Calculated properties

pyrochlore Cd2Re2O7 was studied in revPBE+D3, where its net magnetic moment μ equals 0.0 μB/atom.
LaVI5O16 (No. 14) was studied in HSE06+D3, where its net magnetic moment μ equals 0.0 μB/atom.
Gd5Si3 (P63/mcm) was studied in DFT-r2SCAN, where its net magnetic moment μ equals 4.8 μB/atom.
FeGe(OH)6 (P1) was studied in HSEsol, where its net magnetic moment μ equals 0.1 μB/atom.
the lanthanum cobalt germanide LaCoGe3 (No. 107) was studied in DFT-PBEsol, where its net magnetic moment μ equals 0.0 μB/atom.
Within r2SCANh, cubic niobium carbide is found to have a net magnetic moment μ of 0.0 μB/atom.
Within rVV10, the europium iridium silicide EuIr2Si2 (No. 139) is found to have a net magnetic moment μ of 1.4 μB/atom.
Within optB88-vdW, rock-salt cobalt(II) oxide (No. 225) (remark: in its own antiferromagnetic order) is found to have a net magnetic moment μ of 0.0 μB/atom.
L12 FeNi3 was studied in MS2, where its net magnetic moment μ equals 1.4 μB/atom. As measured, it has a saturation moment per atom of 1.2 μB (Cu3Au type, 0 K, ordered state).
dolerophanite (copper oxysulfate) was studied in PBE0 (remark: in its own antiferromagnetic order), where its net magnetic moment μ equals 0.0 μB/atom. In experiments on CuS0.5O2.5 (alloy, C2/m), the saturation moment per atom is 0.0575 μB (along b, 1.5 K, neutron diffraction).
Within MS2, chromium aluminum carbide MAX phase (No. 194) (remark: in its own antiferromagnetic order) is found to have a net magnetic moment μ of 0.0 μB/atom.
Ba2YCu4O8 (Cmmm) was studied in rVV10, where its net magnetic moment μ equals 0.0 μB/atom.
Within r2SCAN+D3, TmPt2 (Fd-3m) (remark: 4f moments left out) is found to have a net magnetic moment μ of 0.0 μB/atom.
intermetallic Y5Pb3 (No. 193) was studied in PBE0, where its net magnetic moment μ equals 0.0 μB/atom.
europium(II) fluoride (No. 225) was studied in r2SCAN0, where its net magnetic moment μ equals 2.3 μB/atom.
Within DFT (LDA), cubic cobalt diselenide (No. 205) is found to have a net magnetic moment μ of 0.0 μB/atom.
the zirconium germanide Zr5Ge3 (No. 193) was studied in r2SCANh, where its net magnetic moment μ equals 0.0 μB/atom.
pyrite FeS2 (Pa-3) was studied in DFT (LDA), where its net magnetic moment μ equals 0.0 μB/atom.
Within optB86b-vdW, pyrochlore ytterbium titanate is found to have a net magnetic moment μ of 0.2 μB/atom.
Within revPBE, CdI2-type nickel ditelluride is found to have a net magnetic moment μ of 0.0 μB/atom.
Within revPBE+D3, Zr2Co (I4/mcm) is found to have a net magnetic moment μ of 0.0 μB/atom.
Within r2SCANh, LaIr3 (R-3m) is found to have a net magnetic moment μ of 0.0 μB/atom.
Within DFT-r2SCAN, MnPSe3 (R-3) (remark: in its own antiferromagnetic order) is found to have a net magnetic moment μ of 0.0 μB/atom.
Sr-122 (No. 139) was studied in BEEF-vdW (remark: in its own antiferromagnetic order), where its net magnetic moment μ equals 0.0 μB/atom.